Computed values

Calculations on orthorhombic As2B3InP2 (Amm2) with PBEsol yield an a of 3.487 angstrom, a cell parameter along the b axis of 7.132 angstrom, a c lattice constant of 10.22 angstrom, a crystal density of 4.690 g/cm3 and a nearest-neighbor distance averaged over all atoms of 2.087 angstrom.
Calculations on In2Ga3N5 (I-4m2) with GFN1-xTB (tight binding) yield a mean atomic volume of 14.4 Å^3/atom.
Calculations on tetragonal AuGa2SrZn (I-4m2) with vdW-DF-cx yield a DOS near E_F (about ±0.2 eV) of 0.423 states/eV per atom.
Calculations on orthorhombic Au2Pt (Cmcm) with r2SCAN yield a DOS near E_F (about ±0.2 eV) of 0.335 states/eV per atom, a direction-averaged ω_p of 5.813 eV and a (ρλ)_avg over directions of 12.61 10⁻¹⁶ Ω m².
Calculations on tetragonal Hf2InMo (P4/mmm) (6 GPa) with HSE06 yield a calculated energy gap of 0.00 eV.
With PBEsol, we obtain for rhombohedral AuCaH3 (R3m) (remark: without LO-TO splitting) a top zone-centre optical mode of 1718 cm⁻¹.
Calculations on monoclinic PSbSnSr2 (P21/m) with GW (G0W0@r2SCAN) yield a calculated minimum direct band gap of 1.431 eV.
With DD-r2SCANH, we obtain for monoclinic ordered AgAlSe0.5S1.5 (C2) a calculated energy gap of 3.34 eV.
With sX-LDA, we obtain for tetragonal Bi2CdSi (I-42d) (-1% uniaxial deformation along [100]) a calculated energy gap of 0.00 eV.
With PET-OMAD-S (machine-learned potential), we obtain for Sn3SiGe4 (Cm) (at 1 GPa) a frequency of the lowest Γ-point optical mode (negative values denote imaginary frequencies) of 25.01 cm⁻¹.
With HSEsol, we obtain for orthorhombic S2SbY3 (Immm) a DOS near E_F (about ±0.2 eV) of 0.337 states/eV per atom.
With r2SCAN+D3(BJ)-ATM, we obtain for TiTaCu4 (Immm) a DOS near E_F (about ±0.4 eV) of 0.391 states/eV per atom.
Calculations on CoFe3Cu (P2/m) with PBEsol yield a DOS near E_F (about ±0.4 eV) of 1.146 states/eV per atom, a spin polarization ratio near the Fermi energy of -14.22 %, a Γ-point frequency of the computational cell's topmost phonon branch of 315.6 cm⁻¹, a maximum site-projected spin moment of 2.415 μB and an excess enthalpy over a mechanical mixture of R-3m CoCu4 and R-3m CoFe4 of 58.01 meV/atom.
With rSCAN, we obtain for HfZrO4 (P21/c) (remark: doubtful: it includes the strain energy of another functional's geometry) a relative total energy (P-4m2 phase taken as zero) of 11.91 meV/atom.
Calculations on cubic PtY (Pm-3m) with r2SCAN (remark: doubtful: two programs disagree under PBEsol) yield a bulk resistivity at room temperature of 10.4 μΩ cm.
Calculations on trigonal CGe2NZr4 (P-3m1) with r2SCAN+SOC yield a ΔE_f of -1.11 eV per atom.
With B3LYP, we obtain for tetragonal BiGa2P (I-42d) a calculated energy gap of 0.58 eV.
With HSEsol+SOC, we obtain for Hf2ZrRh (P4/mmm) (-0.8% uniaxial strain along [110]) a DOS near E_F (about ±0.2 eV) of 0.673 states/eV per atom, a mean Fermi speed of 4.100 10⁵ m/s, a strain energy E_s of 0.616 meV/atom and a σ (uniaxial, tension positive) of -1.272 GPa.
Calculations on cubic AlCuMgNi (F-43m) with LDA yield a mean atomic volume of 12.7 Å^3/atom.
Calculations on rhombohedral Au3PbSr2 (R-3m) with r2SCAN yield a DOS near E_F (about ±0.2 eV) of 0.424 states/eV per atom.
Calculations on rhombohedral Ag2InNi3 (R-3m) with r2SCAN+rVV10 yield a ΔE_f of 0.14 eV per atom.
With r2SCAN, we obtain for tetragonal Ag2RuSc3 (P4/mmm) an a of 3.286 angstrom, a c lattice constant of 10.37 angstrom, a crystal density of 6.700 g/cm3, a nearest-neighbor distance averaged over all atoms of 2.863 angstrom, a shortest Ag–neighbor distance in the first coordination shell of 2.950 angstrom and a largest Ag–ligand distance in the first coordination shell of 3.636 angstrom.
With HSE06, we obtain for orthorhombic AgTi (Pmma) ((010)-plane biaxial strain: +2.4%, cell clamped out of plane) a DOS near E_F (about ±0.2 eV) of 0.619 states/eV per atom, a spin polarization ratio near the Fermi energy of -4.41 %, a maximum site-projected spin moment of 1.344 μB and a ⟨σ_∥⟩ (tension positive) of 5.325 GPa.
With LAK, we obtain for trigonal C4SiTiV2 (P3m1) a DOS near E_F (about ±0.2 eV) of 0.414 states/eV per atom.
Calculations on tetragonal GaRu3Ti2 (P4/mmm) with PBEsol yield a frequency of the lowest Γ-point optical mode (negative values denote imaginary frequencies) of 113.4 cm⁻¹.
With HISS, we obtain for orthorhombic bismuth niobate (BiNbO4) (Cmc21) (+1.5% uniaxial deformation along [010]) a calculated minimum direct band gap of 4.521 eV, a strain energy E_s of 1.083 meV/atom and a σ (uniaxial, tension positive) of 1.738 GPa. In experiments on unstrained BiNbO4 (P-1), the band gap is 3.36 eV (powder, diffuse reflectance).
Calculations on Mn6AlGaN2 (Fm-3m) with PET-OMat-S (machine-learned potential) yield a frequency of the lowest Γ-point optical mode (negative values denote imaginary frequencies) of 100.0 cm⁻¹.
With PBEsol, we obtain for rhombohedral Ge3N8PbSi2 (R-3m) a Debye temperature from elastic constants of 725.8 K.
With PET-OMat-S (machine-learned potential), we obtain for rock-salt PbSe (Fm-3m) (+1.8% shear strain between [001] and [110]) (remark: without LO-TO splitting) a top zone-centre optical mode of 31 cm⁻¹. As measured, unstrained PbSe (NaCl type, Fm-3m) has a zone-centre TO phonon of 44 cm⁻¹ (77 K).
Calculations on cubic Au3NaTe4Ti (P-43m) with r2SCAN yield a calculated energy gap of 0.90 eV.
With r2SCAN, we obtain for orthorhombic Be3Cd2S3Se2 (Imm2) (remark: doubtful) a m_h* (harmonic average over directions) of 0.471 m₀.
With r2SCAN, we obtain for orthorhombic NbNi3 (Pmmn) (+1% uniaxial deformation along [010]) a DOS near E_F (about ±0.2 eV) of 0.638 states/eV per atom, a strain energy E_s of 1.113 meV/atom and a σ (uniaxial, tension positive) of 2.891 GPa.